compound, symmetry, system, method, remark, result, lab value
Ti2Zn3Ga, "Pmm2, no. 25", -, GGA-PBEsol, without LO-TO splitting, highest zone-center phonon frequency 284 cm-1, -
VTa2B2, "P4/mbm, no. 127", -, r2SCAN meta-GGA, -, density of states within about 0.2 eV of the Fermi level 0.297 states/eV per atom, -
CsReCl6, "R-3, no. 148", -, PET-OMat-S (machine-learned potential), -, volume 31.8 Å³/atom, -
YNbO4 (yttrium niobate), "Cmmm, no. 65", -, r2SCAN+D3(BJ), -, volume 13.2 Å³/atom, YNbO4 (C2/c): volume = 12.36 Å³/atom (diffraction)
KIrSe2, "R3m, no. 160", -, TM, -, mean electron effective mass 0.33 m_e, -
AuPbAs, R3m, -, r2SCAN meta-GGA, doubtful: the gap is so narrow that the bands may be inverted, mean electron effective mass 0.14 m_e, -
CaCdCu4O6, "Pmm2, no. 25", "biaxial ε∥ = -3%, (100) plane", GGA-PBEsol, without LO-TO splitting, highest zone-center phonon frequency 619 cm-1, -
Ti2W3C2N3, "P-6m2, no. 187", -, SCAN, -, density of states within about 0.2 eV of the Fermi level 0.509 states/eV per atom, -
WMoCuPt, "Pmmm, no. 47", -, DFT-LDA, -, volume 14.0 Å³/atom, -
RuPt, "I41/amd, no. 141", -, r2SCAN meta-GGA, -, resistivity from phonons at 300 K (in the basal plane) 8.967 μΩ cm; resistivity from phonons at 300 K (along c) 18.74 μΩ cm; electron-phonon coupling constant λ 0.427; electrons' mean free path at 300 K 5.760 nm, -
ScInGaN3, "P3m1, no. 156", -, GGA-PBEsol, without LO-TO splitting, highest zone-center phonon frequency 617 cm-1, -
Pd3GeSi2, P4/mmm, -, LDA (VWN), -, density of states within about 0.2 eV of the Fermi level 0.397 states/eV per atom, -
ZrS3, P21/m, -1.2% biaxial strain in the (001) plane, SOGGA11, -, calculated band gap 1.01 eV, "unstrained ZrS3 (P21/m): band gap = 2.0 eV (roughly, at an unstated temperature)"
HfTa3Pd2Sb6, "Fmm2, no. 42", -, HSE06 hybrid DFT, -, density of states within about 0.4 eV of the Fermi level 0.468 states/eV per atom; energy of mixing from Ta2PdSb3 and Hf2PdSb3 in the P-4m2 structure 9.666 meV/atom, -
Co2SnGe2, "P-3m1, no. 164", -, SCAN, -, volume 14.9 Å³/atom, -
Sr2CdSb2, Cmc21, -1% uniaxial strain along [001], PET-MAD-S 1.6 (machine-learned potential), -, lowest optical phonon at the zone centre (negative if imaginary) 50.09 cm⁻¹, -
ordered In0.4Ga0.4Al0.2N, "R3m, no. 160", -, GFN1-xTB (tight binding), -, volume 14.4 Å³/atom, -
inverse perovskite La3InO, -, +1.5% strain applied along the [110] axis, SevenNet-l3i5 (machine-learned potential), without LO-TO splitting, highest zone-center phonon frequency 265 cm-1, -
GaAlNAs, "P2221, no. 17", -, DFT-LDA, "doubtful: the average over energy may be far from the value at the Fermi level itself, and can even change the other way", density of states within about 0.2 eV of the Fermi level 0.171 states/eV per atom, -
wurtzite magnesium telluride, -, "+3% (0001) biaxial strain, out-of-plane dimension fixed", HSE06 hybrid DFT, -, "calculated smallest direct gap 2.924 eV; energy relative to the unstrained cell 15.31 meV/atom; mean in-plane stress, positive in tension 2.309 GPa", "unstrained MgTe (β, wurtzite, P63mc): band gap = 3.49 eV (direct)"
NbW3, "P4/mmm, no. 123", -, HSE06 hybrid DFT, -, elastic Debye temperature 368.5 K, -
HfVI6, "C2/m, no. 12", "biaxial ε∥ = +0.75%, (0001) plane", r2SCAN+D3(BJ), -, "highest zone-centre vibration of the computed cell 210.9 cm⁻¹; largest spin moment on one atom 2.636 μB; energy relative to the unstrained cell 0.312 meV/atom; mean in-plane stress, positive in tension 0.172 GPa", -
RbLiPtF6, P312, -, DD-RSH-CAM, -, calculated smallest direct gap 10.01 eV, -
CsAgSnCl6, P312, +4.5% shear strain between [11-20] and [1-100], r2SCAN meta-GGA, -, energy relative to the unstrained cell 0.896 meV/atom; shear stress 0.185 GPa, -